First-principles data

Formula; Space group; System; Functional; Remark; Valence band maximum below the vacuum level [eV]; experiment
Bi2O2Te; -; (101) film, about 8 Å thick (on the ordered crystal's own axes), with La for the outermost Bi; PBEsol+D3(BJ); -; 2.41; -
ordered Ge0.5Si0.5O2; I41md; (110) surface plane, t_film = 4.3 Å; PBE0@PBE; -; 10.43; -
GeSb2Se2Te2; R3m; atomically thin sheet, thickness 1 layer; PW91; doubtful; 5.76; -
ordered Cd0.6Hg0.2Zn0.2Te; R3m; (11-20) surface plane, t_film = 4.6 Å; GGA-PBE; -; 5.36; -
zinc-blende indium monophosphide; F-43m; (110) surface plane, t_film = 16.8 Å; GGA-PBE; -; 5.18; ionisation energy = 5.85 eV ((110) face, photoemission)
rhombohedral tetraaluminium tricarbide; -; (11-20) surface plane, t_film = 8.3 Å; BLYP; -; 4.32; -
α-plumbous oxide; P4/nmm; atomically thin sheet, 4L; vdW-DF-C09; -; 4.08; -
zinc monosulfide (ZnS); P42/mnm; (001) surface plane, t_film = 7.6 Å; GGA-PBEsol; -; 6.16; ZnS (phase not stated): ionisation energy = 7.6 eV
Si3As3N; P63/m; (0001) surface plane, t_film = 3.8 Å; HSE06@PBE; -; 6.21; -
M'-yttrium orthotantalate; -; (010) surface plane, t_film = 5.5 Å; LDA; -; 7.77; -
Li4NH; I41/a; (001) surface, 4.9 Å film; r²SCAN; -; 2.55; -
Sr2Ca2Bi2O; Imm2; (100) surface plane, t_film = 9.6 Å; PBE+D3; -; 2.38; -